Simulation summary

As measured, ScSb (Fm-3m) has a formation enthalpy of -224 kJ/mol, or -1.161 eV/atom (298 K, direct synthesis calorimetry). We ran DFT (r2SCAN) on B1 ScSb (non-spin-polarized) and found that its formation energy is -1.12 eV/atom.

When BaSm2CoO5 (Immm) is calculated with r2SCAN+U, the formation energy is -3.08 eV/atom.

When Cu9Ag (No. 47) is calculated with DFT (r2SCAN), the formation energy is 0.04 eV/atom.

We ran DFT (r2SCAN) on ZrWN2 (Pnma) and found that its formation energy is -1.19 eV/atom.

When MnAl15Sn8O32 (P1) is calculated with DFT (r2SCAN), the formation energy is -2.61 eV/atom.

When La2Cu7Ga3 (P2/m) is calculated with DFT (r2SCAN), the formation energy is -0.34 eV/atom.

When Mn3Ru2Si3 (No. 193) is calculated with DFT (r2SCAN), the formation energy is -0.38 eV/atom.

We ran DFT (r2SCAN) on TlLaP2Se6 (P21/c) and found that its formation energy is -0.84 eV/atom.